Computed values

* VReSTe3 (#156), 2 GPa: r2SCAN+D3(BJ) unit-cell parameter a 3.426 Å, unit cell dimension c 12.76 Å, density ρ 8.349 g/cm³, mean nearest-neighbour distance 2.570 Å, shortest V–neighbor distance in the first coordination shell 2.354 Å, largest V–ligand distance in the first coordination shell 2.354 Å
* HfZr2TiSi4 (#6), -2% biaxial strain parallel to (001): DFT (PBE) volume per atom 16.4 Å^3/atom
* ZrWO5 (I4mm): DFT (PBEsol) volume per atom 19.5 Å^3/atom
* MoTiSe3Te (#11), constrained to the HfTiSe3Te lattice: rev-vdW-DF2 mean nearest-neighbour distance 2.617 Å, mean Mo-site bond distance (CN = 6) 2.713 Å
* W2MoN3 (#187), -2% biaxial strain parallel to (0001): DFT (PBEsol) calculated bandgap 0.00 eV
* ordered Sn0.125Si0.375Ge0.5 (#38), 3 GPa: GFN1-xTB (tight binding) volume per atom 23.2 Å^3/atom
* fcc Ni: DFT (PBE) total magnetic moment per atom 0.62 Bohr magnetons per atom [measured: saturation moment per atom 0.606 μB (fcc, 0 K)]
* HfTi2TaO8 (Pmmm): revTPSS (remark: doubtful: it includes the strain energy of another functional's geometry) enthalpy of formation -2.99 eV atom⁻¹
* MgZnO2 (P4/mmm), +3% uniaxial strain along [110]: DFT (PBE) strain energy 5.375 meV atom⁻¹, uniaxial normal stress (compression negative) 5.017 GPa
* ordered In0.2Ga0.8Sb (#160), -2% biaxial strain parallel to (0001): PET-OMat-S (machine-learned potential) strain energy 7.558 meV atom⁻¹, ⟨σ_∥⟩ (tension positive) -2.008 GPa
* ZrTi2O (#65), shear strain of +1.8% between the [001] and [100] directions: PET-OMAD-S (machine-learned potential) strain energy 0.669 meV atom⁻¹, tangential stress 0.793 GPa
* In2AlGaAs4 (#156), 3 GPa: DFT (PBEsol) relative change in volume ΔV/V_0 -4.302 %
* ordered Ge0.25Si0.75O2 (#5), +1.6% [010] uniaxial strain: r2SCAN meta-GGA average electron effective mass 0.58 m_0
* Ba5Fe2Cr3O14 (#8): PBE+U max. atomic spin moment m_s 4.150 Bohr magnetons
* ZnSe2O5 (#15): DFT (PBEsol) density ρ 4.762 g/cm³, mean nearest-neighbour distance 1.762 Å, unit-cell parameter a 7.950 Å, unit-cell edge length b 10.66 Å, unit cell dimension c 5.581 Å, β angle of the conventional unit cell 116.6 degrees
* WSnS2Te2 (Cm): rev-vdW-DF2 density of electronic states g(E) within roughly 0.4 eV on either side of the Fermi level 0.356 states/eV per atom
* HfGeTiSiO8 (I-4m2), at 10 GPa: PBE0 calculated bandgap 3.97 eV
* Y2Sc5GaN8 (#123): DFT (PBEsol) (remark: without LO-TO splitting) ω_max(Γ) 631 1/cm
* Mg2CuO3 (#71), -1.6% [010] uniaxial strain: DFT (PBE) density of electronic states g(E) within roughly 0.2 eV on either side of the Fermi level 0.547 states/eV per atom, near-E_F spin polarization -49.11 %, max. atomic spin moment m_s 0.388 Bohr magnetons, strain energy 1.163 meV atom⁻¹, uniaxial normal stress (compression negative) -1.377 GPa
* chalcopyrite CuAlS2 (#122), +3% [100] uniaxial strain: MACE-MPA-0 (machine-learned potential) volume per atom 19.0 Å^3/atom [measured: unstrained CuAlS2 (I-42d): volume 18.38 Å³/atom (diffraction)]
* CsCl-type LiAu (Pm-3m): PW91 density of electronic states g(E) within roughly 0.2 eV on either side of the Fermi level 0.232 states/eV per atom
* Hf3Si3N8 (#146): DFT (PBEsol) compression modulus 161 GPa
* C15 TaV2 (#227), +1% [001] uniaxial strain: MACE-MPA-0 (machine-learned potential) strain energy 1.291 meV atom⁻¹, uniaxial normal stress (compression negative) 2.728 GPa
* AlBAs2 (#8), +1.5% biaxial strain parallel to (001): DFT (PBEsol) volume per atom 19.2 Å^3/atom